Calculations on the (100) surface of Sc2GaN3 (space group Cmc21) (10.7 Å film) with PET-OMat-S (machine-learned potential) yield a surface energy per unit area of 1.4 J/m2. Calculations on Al incorporated on the Hg sublattice (Al_Hg) (next to 3 Se and 1 Te) in Hg₅SSe₂Te₂ (space group Cm, #8) (1/15 substitution) with PBEsol yield a length of lattice vector a of 7.629 Å, a length of lattice vector b of 4.401 Å, a lattice constant c of 18.07 Å, a mean dopant–neighbour distance over the 4 closest atoms of 2.511 Å and a ΔV/V (per-atom volumes) of -0.817 %. Calculations on frohbergite (iron ditelluride) with LDA yield a ΔHf of -0.2 eV/atom. Experimentally, FeTe2 (Pnnm) has a formation enthalpy of -17.2 kcal/mol (298 K). With PBE, we obtain for ZnCuBaAs₂ (space group I4̄m2, #119) an incompressibility of 52 GPa. Calculations on AgAl (space group P-6m2) with PBEsol yield a length of lattice vector a of 2.937 Å and a lattice constant c of 4.337 Å. With r2SCAN, we obtain for a neutral O-site vacancy (V_O) (site 4 of 4) in TlCu₂LaBa₂O₇ (space group Pmm2, #25) (26-atom host supercell) an average DOS within approximately ±0.4 eV of the Fermi level of 0.197 states/eV per atom. Calculations on Sn substituting for Nb (site 1 of 3) in Nb3RuN4 (space group P3m1) (under -0.75% of biaxial strain in the (0001) plane, 8.33% Sn) with PBEsol yield a length of lattice vector a of 3.082 Å, a lattice constant c of 10.58 Å, a mean dopant–neighbour distance over the 6 closest atoms of 2.506 Å and a ΔV/V (per-atom volumes) of 4.455 %. With LDA, we obtain for HfSi2N4 (space group R3m) an average ε∞ of 7.121, a static refractive index n(0) averaged over directions of 2.669 and an extraordinary minus ordinary refractive index of 0.162. With MACE-MPA-0 (machine-learned potential), we obtain for Sn₂GeSi₉ (space group P31m, #157) an isotropic aggregate VP of 6.128 km s⁻¹, a shear sound speed (polycrystalline) of 3.361 km s⁻¹ and a Debye temperature from elastic constants of 392.6 K. With HSE06, we obtain for Zr incorporated on the Bi sublattice (Zr_Bi) in BiNa₃O₄ (space group P2/c, #13) (1/4 substitution) a calculated widest DOS gap near the Fermi level EF of 2.361 eV, a calculated HOMO-LUMO energy gap ΔEHL of 1.430 eV, a total magnetic moment per cell of 1 μ_B and a max. atomic spin moment ms of 0.427 μ_B. When undoped BiNa3O4 (monoclinic, P2/c) is measured, the band gap is 2.61 eV (powder). With PBE, we obtain for Pb incorporated on the Ag sublattice (Pb_Ag) (site 1 of 2) in Ag₃Sb (space group Pmmn, #59) (8.33% Pb substitution) an average DOS within approximately ±0.4 eV of the Fermi level of 0.300 states/eV per atom. With PBEsol+D3, we obtain for the (112̄0) ZnMgO₂ surface (space group R3m, #160) (4.9 Å thick layer) a calculated Eg^dir of 2.087 eV. Measurements on ZnMgO2 (alloy, P63mc) find a band gap of 4.5 eV (film). Calculations on a sheet of VOCl (space group Pmmn) (1 layer) with PBE+U yield a max. atomic spin moment ms of 1.860 μ_B. With PBE, we obtain for GaScN₂ (space group P3m1, #156) a ΔHf of -1.0 eV/atom. With HSE06@PBE, we obtain for the (0001) surface of hexagonal Na3Sb (space group P63/mmc) (19.1 Å film) a calculated Eg^dir of 1.052 eV. Measurements on Na3Sb (hexagonal, Na3As type, P63/mmc) find a band gap of 1.1 eV (n-type). Calculations on Ga₃Al₅Au₄ (space group P4̄3m, #215) with MACE-MPA-0 (machine-learned potential) yield an atomic volume of 19 Å3/atom. Calculations on a substitutional Sn dopant (Sn_Sb) in A7 antimony (1/32 substitution) with PBE (remark: doubtful) yield an average DOS within approximately ±0.4 eV of the Fermi level of 0.201 states/eV per atom. With PBEsol, we obtain for the (112̄0) NiLiOS surface (space group P3m1, #156) (7.5 Å thick layer) an electron work function of 3.5 eV. With PET-MAD-S 1.6 (machine-learned potential), we obtain for AlIn₃P₃Sb (space group Amm2, #38) an atomic volume of 26 Å3/atom. Calculations on the (110) surface of NbP (space group I41md) (4.7 Å film) with LDA yield a nearest-neighbor distance averaged over all atoms of 2.469 Å, a slab thickness d between the centres of the outermost atoms of 3.739 Å and a closest atom–atom distance of 2.438 Å. With r2SCAN, we obtain for N incorporated on the O sublattice (N_O) (next to 1 Hf and 1 Zr) in Zr₃HfO₈ (space group I4̄2m, #121) (1/16 substitution) a max. atomic spin moment ms of 0.500 μ_B. With PBE, we obtain for N incorporated on the O sublattice (N_O) in AlLiC₂O₆ (space group R3̄, #148) (1/24 substitution) a total magnetic moment per cell of 1 μ_B and a max. atomic spin moment ms of 0.898 μ_B. With r2SCAN, we obtain for Ge₄S₂SeTe (space group Pm, #6) (remark: doubtful: it includes the strain energy of another functional's geometry) a ΔHf of -0.2 eV/atom. Calculations on the (110) surface of sinoite (disilicon dinitride oxide) (14.1 Å thick layer) with PBE (remark: doubtful: it includes the strain energy of another functional's geometry) yield a surface energy per unit area of 1.8 J/m2.